orthorhombic Sc₆Au₅Ag (0 1 0) (space group Cmmm, orthorhombic), slab thickness = 14.3 Å; DFT-r2SCAN; computed bandgap: 0.00 eV
RbEuS2 (space group R-3m), (11-20) surface, 4.1 Å film; DFT-HSE06; computed bandgap: 1.45 eV
RhSn₂, (101)-oriented film, thickness ~11 Å, Pb replacing the outermost Sn atoms; HSEsol; computed bandgap: 0.00 eV
GdCu (space group Pm-3m), (110) surface, 7.3 Å film; DFT-HSE06; computed bandgap: 0.00 eV
Ni6BSn2 (space group Fm-3m), (111) surface, 17.4 Å film; DFT-HSE06; computed bandgap: 0.00 eV
LaPd8In2 (space group P-1), (010) surface, 12.3 Å film; N12; computed bandgap: 0.00 eV
MnS5F (space group P1), sheet, 1 layer; DFT-HSE06; computed bandgap: 0.00 eV
MgZrAl, (101̄0)-oriented film, film thickness ~14 Å, plane indexed on the ordered lattice, Si replacing the outermost Al atoms; HISS; computed bandgap: 0.00 eV
tetragonal CaMnNiP₂ (1 0 0) (space group I4̄m2, tetragonal), slab thickness = 7.5 Å; DFT-PBEsol; computed bandgap: 0.00 eV
Ba₂InPbP, (010)-oriented film, film thickness ~10 Å, plane indexed on the ordered lattice, Ga replacing the outermost In atoms; DFT-HSE06; computed bandgap: 0.21 eV
NiTi (space group P21/m), (001) surface, 18.6 Å film; DFT-r2SCAN; computed bandgap: 0.00 eV; vs measured: bulk NiTi (martensite, P21/m): band gap 0 eV (metallic, no gap)
monoclinic CaMgTaN₃ (0 0 1) (space group P2₁/m, monoclinic), slab thickness = 7.7 Å; DFT-HSE06; computed bandgap: 2.56 eV
tetragonal In₅P₄Sb (space group I4̄, tetragonal); HSE12; computed bandgap: 1.32 eV
rhombohedral K₄ZnSb₂ (101̄0) (space group R3̄m, rhombohedral), slab thickness = 5.1 Å; HISS+SOC; computed bandgap: 0.70 eV
Sc3Zr (space group P-6m2), (11-20) surface, 4.9 Å film; DFT (LDA); computed bandgap: 0.00 eV
Ca4PbTe5 (space group I4/mmm), (110) surface, 9.5 Å film; DFT-HSE06; computed bandgap: 1.75 eV
rhombohedral In₄AlAs₃Sb₂ (112̄0) (space group R3m, rhombohedral), slab thickness = 4.4 Å; HSE12; computed bandgap: 2.24 eV
α-HGaO₂ (0 1 0), slab thickness = 7.4 Å; r²SCAN+D3(BJ); computed bandgap: 3.23 eV; vs measured: HGaO2 (Pnma): band gap 4.9 eV (nanostructure, UV-vis absorption)
La2Sc2Sb2P (space group I4/mmm), (100) surface, 12.0 Å film; DFT-HSE06; computed bandgap: 0.00 eV
Ir2Co (space group C2/m); DFT (LDA); computed bandgap: 0.00 eV
tetragonal Cs₂NaLaBr₅Cl (space group I4mm, tetragonal); HSE06@PBE; computed bandgap: 5.72 eV
Ta₂Al₃, (100)-oriented film, thickness ~9 Å, Ge replacing the outermost Al atoms; DFT-HSE06; computed bandgap: 0.00 eV
tetragonal Ba₅O₄ (space group I4/m, tetragonal); DFT-HSE06; computed bandgap: 0.00 eV
orthorhombic BeZnSi₂P₄ (space group Ama2, orthorhombic); DFT-HSE06; computed bandgap: 0.51 eV